DFT results

| compound | space group | system | functional | remark | result | expt. |
|---|---|---|---|---|---|---|
| cubic HfO2 | - | - | PBE | doubtful | mean nearest-neighbor separation 2.201 Å; lattice parameter along the a axis 5.083 Å; Hf-site bond length averaged over the 8 nearest neighbours 2.201 Å | a = 5.11 Å (cubic) |
| AgIn | R-3m | +3% biaxial strain in the (0001) plane, other dimensions held | LDA | - | DOS within ~0.2 eV of EF 0.366 states/eV per atom; mean Fermi speed 11.65 10⁵ m/s | - |
| CoPdPt | Imm2, No. 44 | - | PBEsol | - | DOS within ~0.2 eV of EF 0.931 states/eV per atom; mean Fermi speed 3.451 10⁵ m/s; near-EF spin polarization -53.81 %; maximum spin magnetic moment on a single atom 1.968 μ_B | - |
| Ge2Nb3Si2Zr | Pmm2, No. 25 | +1.6% biaxial (001) strain at constant perpendicular cell length | PBEsol | doubtful | E(ε) − E(0) 11.05 meV per atom | - |
| GePd2Pt6Si7 | Pm, No. 6 | - | r²SCAN | - | V/N 15.3 Å³/atom | - |
| CHfNZr | R3m, No. 160 | - | PET-OMat-S (machine-learned potential) | - | V/N 12.4 Å³/atom | - |
| As4Fe3Mg3 | P-43m, No. 215 | - | PBEsol | not the ground state | calculated band gap 0.00 eV | - |
| Al2PAs | R3m | - | SevenNet-l3i5 (machine-learned potential) | - | bulk modulus B 76 GPa | - |
| MgZn3O4 | P3m1 | - | PBEsol0 | - | calculated smallest direct gap 3.539 eV | Mg0.25Zn0.75O (alloy, wurtzite, P63mc): band gap = 3.8 eV (film, 300 K, optical absorption) |
| zincblende MgS | - | - | HSE06 | - | calculated smallest direct gap 4.571 eV | - |
| InSbTe3 | P-1, No. 2 | - | PBE+D3(BJ) | - | lattice parameter along the a axis 4.260 Å; b 7.374 Å; cell parameter along the c axis 10.09 Å; ρ 6.693 g/cc; mean nearest-neighbor separation 2.981 Å | - |
| Gd3Pt7B2 | R-3m | - | PBE+U | - | net magnetization 1.80 Bohr magnetons per atom | - |
| FeNiPt2 | P-6m2, No. 187 | - | EAM (force field) | - | bulk modulus B 213 GPa | - |
| GeHfSiTe8Zr | - | two-dimensional structure, uniaxial strain of -1% parallel to the shortest primitive vector | optB88-vdW | - | harmonic average of the effective mass of holes over crystal directions 0.211 m₀ | - |
| GaInN2 | P3m1, No. 156 | +1% (10-10) biaxial strain | GFN1-xTB (tight binding) | - | V/N 15.2 Å³/atom | - |
| C2GeMgN4 | C2/m, No. 12 | in the unit cell of MgSnC2N4 | HSE06@PBE | - | calculated band gap 1.78 eV | - |